First-principles data

Crystal & Space group & Functional & Average volume per atom [A^3/atom] & observed \\
\hline
Y4BSe2S & Cmmm & r2SCAN meta-GGA & 22.5 & - \\
C11b molybdenum digermanide & - & DFT (PBEsol) & 14.8 & MoGe2 (Pnma): volume = 15.65 Å³/atom (diffraction) \\
ordered Zr₂Ta₀.₅Nb₀.₅Si₂ & P4/m & LAK & 18.2 & - \\
As₃Ga₆N₂Sb & Pmm2 & DFT (PBEsol) & 18.9 & - \\